Simulation summary

AM05 predicts that RbYCdN<sub>2</sub> [P-4m2] has a volume of 23 Å3/atom. revPBE gives a sheet of HfZrS2Se2 (-1% biaxial strain in its plane) a theoretical E<sub>g</sub>^dir of 0.598 eV. DFT-PBEsol gives B<sub>4</sub>N<sub>3</sub>P [Cm] (remark: without LO-TO splitting) an ω<sub>max</sub>(Γ) of 1080 cm⁻¹. HSE06@PBE gives Bi2TaSbO8 [Pmmm] a theoretical energy gap of 2.0 eV. DFT (LDA) gives Sc<sub>2</sub>InGaO<sub>6</sub> [R3] (remark: doubtful) a directionally averaged hole effective mass (harmonic mean) of 2.101 m0. DFT-r2SCAN predicts that BeSc<sub>2</sub>P<sub>2</sub>Se [P-6m2] (remark: without LO-TO splitting) has an ω<sub>max</sub>(Γ) of 922 cm⁻¹. In the lab, ZrN (Fm-3m) shows a volume of 11.99 Å³/atom (diffraction). DFT-PBE gives cubic ZrN a volume of 12 Å3/atom. DFT-PBEsol gives Pb<sub>2</sub>ZrTiO<sub>6</sub> [Amm2] a theoretical E<sub>g</sub>^dir of 2.181 eV. DFT-PBEsol predicts that TiPdZn2 [P4/mmm] (+0.8% biaxial strain in the (100) plane) has a DOS within ~0.2 eV of E<sub>F</sub> of 0.822 states/eV per atom, a mean Fermi speed of 3.465 10⁵ m/s, an E(ε) − E(0) of 0.432 meV/atom and a mean in-plane normal stress in the tension-positive convention of 0.605 GPa. DFT-PBEsol gives NaMnAs [P4/nmm] (biaxially strained by +2.4% in the (110) plane) an out-of-plane strain normal to (110) of -1.043 %. DFT-PBE gives TaNb<sub>2</sub>P<sub>3</sub> [Immm] a DOS within ~0.2 eV of E<sub>F</sub> of 0.680 states/eV per atom. DFT-PBE gives Mn<sub>2</sub>Ir<sub>4</sub>HgGe [R-3m] (biaxially strained by +3% in the (0001) plane) a volume of 16 Å3/atom. DFT-r2SCAN predicts that tetragonal BaO2 [I4/mmm] has an electron effective mass of 0.57 m0. DFT-r2SCAN predicts that InGaO<sub>3</sub> [R3c] (remark: without LO-TO splitting) has an ω<sub>max</sub>(Γ) of 657 cm⁻¹. DFT-PBEsol predicts that CoCu [Pmm2] has a lattice parameter a of 2.473 Å, a length of lattice vector b of 3.552 Å, a unit cell dimension c of 7.474 Å, a mass density of 9.296 g/cm³, a mean NN distance of 2.452 Å and a shortest Cu nearest-neighbour distance of 2.428 Å. optB88-vdW predicts that Hg<sub>2</sub>SeTe [R3m] (remark: without LO-TO splitting) has an ω<sub>max</sub>(Γ) of 150 cm⁻¹. rev-vdW-DF2 predicts that Ga<sub>2</sub>BiCl [P-6m2] has a heat of formation of -0.3 eV/atom. DFT-PBE predicts that SrSc<sub>2</sub>TiO<sub>6</sub> [R3] (remark: doubtful) has an electron effective mass of 4.72 m0. DFT-PBE gives Ti<sub>2</sub>CoNiSi<sub>2</sub> [P2<sub>1</sub>/m] (remark: doubtful: the average over energy may be far from the value at the Fermi level itself, and can even change the other way) a DOS within ~0.4 eV of E<sub>F</sub> of 0.725 states/eV per atom. PET-OMat-S (machine-learned potential) predicts that BBiO<sub>4</sub> [I-4] has a bulk modulus of 26 GPa. MACE-MPA-0 (machine-learned potential) predicts that GaAlO<sub>3</sub> [R-3] has a volume of 9 Å3/atom. Experiment gives unstrained GaPO4 (P3121) a band gap of 7.1 eV. HSE06@PBE predicts that GaPO4 [I-4] (on the lattice of AlPO4) has a theoretical E<sub>g</sub>^dir of 6.858 eV. RPBE predicts that B2 NiGa has a DOS within ~0.2 eV of E<sub>F</sub> of 0.467 states/eV per atom and a mean Fermi speed of 6.613 10⁵ m/s. DFT-PBEsol gives AgCuGa<sub>2</sub>Se<sub>4</sub> [I-4] a lattice parameter a of 5.727 Å, a unit cell dimension c of 11.17 Å, a mass density of 5.684 g/cm³ and a mean NN distance of 2.431 Å.